rock-salt ScSb (space group Fm3̄m, no. 225) was studied in r2SCAN, at 300 K with vibrations, where its mean atomic volume at T = 300 K (r²SCAN, lattice vibrations included) equals 25.72 Å^3/atom. In the lab, it shows a volume of 25.05 Å³/atom (diffraction). Within r2SCAN, at 300 K with vibrations, wurtzite-derived BeSiN₂ is found to have a mean atomic volume at T = 300 K (r²SCAN, lattice vibrations included) of 8.43 Å^3/atom. Measurements on it find a volume of 8.36 Å³/atom (diffraction).